With r²SCAN, we obtain for FeCo2BeSi2 (No. 65) a volume of 9.8 Å³/atom.
With r²SCAN, we obtain for orthorhombic strontium bismuth tantalate (No. 36) a volume of 13.8 Å³/atom. In the lab, it shows a volume of 14.20 Å³/atom (diffraction).
Calculations on Ba2ZrS4 (No. 139) with vdW-DF3-opt2 yield a volume of 27.4 Å³/atom.
With r²SCAN+rVV10, we obtain for Sc2Cr2GeO11 (No. 148) a volume of 15.4 Å³/atom.
With r²SCAN, we obtain for SrSbF7 (No. 2) a volume of 14.9 Å³/atom.
With r²SCAN+rVV10, we obtain for Ac3AgS2 (No. 63) a volume of 29.5 Å³/atom.
With r²SCANh, we obtain for Ga32As8P23N (No. 121) a volume of 20.4 Å³/atom.
With HSEsol, we obtain for TlAg13In7Ga7O28 (P3) a volume of 13.1 Å³/atom.
With r²SCAN, we obtain for Hf6Pb4B3 (No. 166) a volume of 20.1 Å³/atom.
Calculations on CsBaTa3Ru8In2Sn5 (Pmm2) with r²SCAN yield a volume of 23.4 Å³/atom.
Calculations on thortveitite (scandium disilicate) (No. 12) with r²SCAN yield a volume of 11.5 Å³/atom. In experiments on it, the volume is 11.47 Å³/atom (diffraction).
With r²SCAN, we obtain for Co3Ir (No. 2) a volume of 11.8 Å³/atom.
Calculations on C54 titanium digermanide with BEEF-vdW yield a volume of 16.2 Å³/atom. Experimentally, it has a volume of 15.97 Å³/atom (diffraction).
With HSE06+D3, we obtain for GeSi7C8 (No. 186) a volume of 10.2 Å³/atom.
With r²SCAN+U, we obtain for Rb2CoTe3O12 (No. 166) a volume of 13.8 Å³/atom.
With r²SCAN, we obtain for TiSnO3 (No. 160) a volume of 12.6 Å³/atom.
With r²SCAN, we obtain for Cd4Te3S (I-42m) a volume of 32.6 Å³/atom.
With r²SCAN, we obtain for YGeTe3 (No. 163) a volume of 35.3 Å³/atom.
Calculations on CuPO3 (No. 62) with r²SCAN+rVV10 yield a volume of 13.1 Å³/atom.
With HSE06, we obtain for chromium arsenate (No. 62) a volume of 11.3 Å³/atom.
Calculations on Al2HfO5 (P2/m) with r²SCAN yield a volume of 11.2 Å³/atom.
With r²SCAN, we obtain for KSnP (No. 186) a volume of 29.6 Å³/atom.
Calculations on Li2Ba4(O2)5 (No. 14) with r²SCAN yield a volume of 14.8 Å³/atom.
Calculations on Ba2ZnAuScO3 (No. 129) with r²SCAN yield a volume of 18.9 Å³/atom.